First-principles data

Task: estimate the DFT (PBEsol) result for ErTlSe2 (R-3m).
Answer: density 8.040 g/cm³, mean distance to the nearest neighbour 2.934 Å, lattice constant a 4.129 Å, lattice constant c 22.23 Å and mean distance from the Er site to its 6 nearest neighbours 2.839 Å
Experimentally, it has a = 4.107 Å (powder XRD). Experimentally, ErTlSe2 (monoclinic) has a density of 7.56 g/cm³ (X-ray).

Q: What does HSEsol give for SrZnOTe (Cmcm, No. 63)?
A: The computed band gap is 1.24 eV.

Q: What does HSE06@PBE give for MgZr2O5 (Cmcm, No. 63) (+1.5% (001) biaxial strain, out-of-plane dimension fixed)?
A: The computed band gap is 6.31 eV.

Task: estimate the MACE-MPA-0 (machine-learned potential) result for B2 PtZr.
Answer: volume 19.0 Å³ per atom
In the lab, PtZr (Pm-3m) shows a volume of 18.13 Å³/atom (diffraction).

Q: What does MACE-MPA-0 (machine-learned potential) give for LiNbO3 (Pm-3m, No. 221)?
A: The longitudinal speed of sound in a polycrystal is 8.632 km/s, the transverse speed of sound in a polycrystal is 4.621 km/s and the elastic Debye temperature is 657.8 K.
Experiment gives LiNbO3 (R3c) a longitudinal speed of sound of 7.4 km/s and a Debye temperature of 503 K (diffraction, niobium-rich crystal, X-ray Debye-Waller factor). Experiment gives LiNbO3 (trigonal, R3c) a transverse speed of sound of 3.777 km/s (single crystal, 293 K, Hill average of single-crystal constants, adiabatic, resonance).

Q: What does hybrid DFT (HSE06) give for an isolated sheet of MoSTe (remark: doubtful)?
A: The electron affinity is 4.74 eV.

Q: What does DFT-LDA give for PbTiO3 (P4mm, No. 99) (+2.4% isotropic strain within the (001) plane)?
A: The strain normal to the (001) plane is -3.018 %.

Q: What does SCAN give for LaRhAs (I41md)?
A: The density of states within about 0.2 eV of the Fermi level is 0.502 states/eV per atom.

Task: estimate the r2SCAN+rVV10 result for BAs (P63/mmc) (+1% biaxial strain in the (0001) plane, other dimensions held).
Answer: lowest optical phonon at the zone centre (negative if imaginary) 27.59 cm⁻¹

Q: What does RPBE give for MgSiNSb (P3m1)?
A: The formation energy is -0.27 eV per atom.

Q: What does DFT (PBE) give for Ag3BS3 (R-3c, No. 167)?
A: The volume is 20.9 Å³ per atom.

Task: estimate the BLYP result for In3P2Sb (Imm2) (remark: without LO-TO splitting).
Answer: highest zone-center phonon frequency 283 cm⁻¹
In the lab, In3P2Sb (alloy, F-43m) shows a highest zone-centre phonon of 295 cm⁻¹ (film, room-temperature Raman scattering).

Q: What does MACE-MPA-0 (machine-learned potential) give for TiOHCl (Pmm2, No. 25) (-0.8% isotropic strain within the (001) plane)?
A: The energy relative to the unstrained cell is 0.640 meV/atom and the mean in-plane stress, positive in tension is -1.028 GPa.

Task: estimate the DFT (PBEsol) result for GaBP2 (R3m, No. 160) (uniaxially strained by -1% along [0001]).
Answer: mean transverse strain 0.193 %

Q: What does DFT (PBE) give for LaFe3Si2 (P6/mmm, No. 191) (+2.4% isotropic strain within the (0001) plane)?
A: The net magnetic moment is 0.00 μB per atom.

Task: estimate the DFT (PBEsol) result for In2Ga2AlAs5 (R3m).
Answer: lattice constant a 4.127 Å, lattice constant c 50.70 Å, density 5.133 g/cm³, mean distance to the nearest neighbour 2.499 Å, shortest distance from As to its first shell of neighbours 2.444 Å and longest distance from As to its first shell of neighbours 2.633 Å